1. Ga$_{2}$AlAs$_{3}$ (P3m1, trigonal): r2SCAN meta-GGA theoretical largest spacing between adjacent energy levels near the Fermi level 1.178 eV, theoretical gap between the highest occupied and lowest unoccupied levels 1.178 eV
2. GeSiO4 (Cmmm): DFT (PBE) theoretical largest spacing between adjacent energy levels near the Fermi level 2.695 eV, theoretical gap between the highest occupied and lowest unoccupied levels 2.695 eV
3. copper chromium disulfide (R3m, rhombohedral), neutral S on the Cu site, +3% biaxial strain in the (0001) plane, 28-atom supercell: r2SCAN meta-GGA theoretical largest spacing between adjacent energy levels near the Fermi level 0.344 eV, theoretical gap between the highest occupied and lowest unoccupied levels 0.344 eV; vs experimental value: CuCrS2 (R3m): band gap 0.83 eV (nanostructure, UV-vis-NIR absorption)
4. InAlPSb (R3m, rhombohedral): r2SCAN meta-GGA theoretical largest spacing between adjacent energy levels near the Fermi level 0.513 eV, theoretical gap between the highest occupied and lowest unoccupied levels 0.513 eV
5. W2MoS5Te (Cm), neutral S vacancy (site 2 of 5), 27-atom cell: PBE0@PBE theoretical largest spacing between adjacent energy levels near the Fermi level 1.561 eV, theoretical gap between the highest occupied and lowest unoccupied levels 1.561 eV
6. Ga$_{4}$AlP$_{4}$As (Cm, monoclinic), neutral As on the P site (site 1 of 4), 30-atom simulation cell: PBE0@PBE theoretical largest spacing between adjacent energy levels near the Fermi level 2.769 eV, theoretical gap between the highest occupied and lowest unoccupied levels 2.769 eV
7. WMoSe$_{3}$Te (P3m1, trigonal), neutral Te on the Mo site, 24-atom simulation cell: HSE06@PBE theoretical largest spacing between adjacent energy levels near the Fermi level 0.588 eV, theoretical gap between the highest occupied and lowest unoccupied levels 0.180 eV
8. MgZn$_{5}$Se$_{3}$Te$_{3}$ (P3m1, trigonal), neutral Mg on the Te site (next to 3 Mg and 1 Zn), 36-atom simulation cell: DFT (PBEsol) theoretical largest spacing between adjacent energy levels near the Fermi level 0.533 eV, theoretical gap between the highest occupied and lowest unoccupied levels 0.095 eV
9. C$_{2}$Si (P3m1, trigonal), neutral C vacancy (site 1 of 4), -1.2% biaxial strain in the (0001) plane (cubic {111}), 24-atom supercell: GLLB-SC (remark: doubtful) theoretical largest spacing between adjacent energy levels near the Fermi level 0.665 eV
10. Pb$_{2}$STe (R$\bar{3}$m, rhombohedral), neutral S vacancy, 28-atom simulation cell: HSE06@PBE theoretical largest spacing between adjacent energy levels near the Fermi level 0.574 eV, theoretical gap between the highest occupied and lowest unoccupied levels 0.574 eV
11. tungsten disulphide, neutral W vacancy in a sheet, 36-atom simulation cell: HSE06 hybrid DFT theoretical largest spacing between adjacent energy levels near the Fermi level 0.956 eV, theoretical gap between the highest occupied and lowest unoccupied levels 0.787 eV
12. ZrHfO$_{4}$ (P$\bar{4}$m2, tetragonal), neutral Hf interstitial, 24-atom simulation cell: HSE06@PBE theoretical largest spacing between adjacent energy levels near the Fermi level 3.263 eV, theoretical gap between the highest occupied and lowest unoccupied levels 1.371 eV